DFT results

At the r²SCAN+D4 level, ordered InTe0.5Se0.5 (P-6m2) shows a ΔEf of -0.54 eV/atom.

At the r²SCAN+D4+SOC level, Sr3Na3AsSb2 (P-62m) shows a CBM effective mass of 0.21 mₑ.

According to PBEsol, delafossite silver aluminate (R-3m) (pressure: 6 GPa) has a V/N of 10.6 Å3/atom. Experimentally, AgAlO2 (P63/mmc) at ambient pressure has a volume of 11.09 Å³/atom (diffraction).

At the r2SCAN level, CsClF2 (C2/m) shows a ΔEf of -1.83 eV/atom.

According to r2SCAN, CaBa2GeTe4 (P2/m) (in the unit cell of Ba2CaSnTe4) (remark: without LO-TO splitting) has a highest phonon wavenumber at q = 0 (without LO–TO splitting) of 169 cm^-1.

According to DD-RSH-CAM, Al3Ga3P4Sb2 (Pmm2) has a theoretical minimum direct band gap of 1.416 eV.

At the rMS-RPBEl level, MoTaCN (Imm2) shows a theoretical band-gap energy of 0.00 eV.

At the MACE-MPA-0 (machine-learned potential) level, IrCdNaH6 (F-43m) (remark: without LO-TO splitting) shows a highest phonon wavenumber at q = 0 (without LO–TO splitting) of 2082 cm^-1.

At the LDA level, AgPdSrK (Amm2) shows an electronic DOS in a window of about ±0.2 eV centered on the Fermi energy of 0.324 states/eV per atom and an average Fermi velocity of 3.858 10⁵ m/s.

At the r2SCAN level, Y3PdAg2 (P-3m1) shows a ΔEf of -0.52 eV/atom.

At the WC level, Mn2LiIO6 (R3) shows a magnetic moment per atom of 0.20 μB per atom.

At the r²SCAN+D3(BJ)-ATM level, Ga2CuLiSe4 (I-42m) shows a V/N of 22.0 Å3/atom.

At the MS2 level, InGaAs2 (Cm) (remark: doubtful: it includes the strain energy of another functional's geometry) shows an energy of mixing ΔE_mix (reference states: InAs and GaAs, both in space group P63mc) of 7.530 meV per atom.

At the HSE06 level, Sn2Cr (I4/mmm) shows a ΔEf of 0.77 eV/atom.

At the r2SCAN level, Si3Ge11 (R3m) shows a V/N of 22.2 Å3/atom.

According to PBEsol, Au2LaSrP2 (P-3m1) ([11-20] axis strained uniaxially by -2.4%) (remark: without LO-TO splitting) has a highest phonon wavenumber at q = 0 (without LO–TO splitting) of 275 cm^-1.